DFT results

Compound	Space group	System	Functional	Result
BeSn2N2	P212121	-	r²SCAN	volume 15.6 Å³ per atom
FeSe	P4/nmm	-	derived from a Pourbaix diagram (r2SCAN, with tabulated energies of ions and oxides)	maximum aqueous decomposition free energy per iron atom between −0.2 and 0.2 V at pH 0 0.93 eV
NdPd3H4	Pm-3n	-	r2SCAN+rVV10	crystallographic density Dx 9.14 g cm⁻³; energy relative to the most stable decomposition products 62 meV/atom; DOS at EF 0.15 per eV per atom
Sc3HO2S2	P3m1	-	r2SCAN+rVV10	compression modulus 137 GPa
tricobalt tetraselenide(40-1) surface	C2/m	-	r²SCAN	surface energy per unit area 0.57 J m-2
Zr3Nb2Sn2Ge	Ima2	-	r²SCAN	compression modulus 137 GPa
TaNb2N5	Cmc21	-	r2SCANh	volume 12.7 Å³ per atom
Pd2TaSe4	Pnma	-	r2SCAN+rVV10	formation enthalpy -0.63 eV/atom
BiNb6Sb	F4132	-	HSE	theoretical Eg 0.00 eV
cadmium bromide	I41/amd	treated as non-magnetic	r2SCAN+rVV10	shear elastic modulus 11.1 GPa; Young's modulus 28.5 GPa
Sc2Mn2S5	Cm	-	r2SCAN+rVV10	volume 19.9 Å³ per atom
InMoB2O6	C2/c	-	r²SCAN	compression modulus 185 GPa